Calculated properties

TiCu$_{2}$Al (Fm$\bar{3}$m, #225), +1.5% strain applied along the [110] axis by PBEsol -> V/N 13 Å³/atom; vs measured: unstrained TiCu2Al (Fm-3m): volume = 13.66 Å³/atom (diffraction)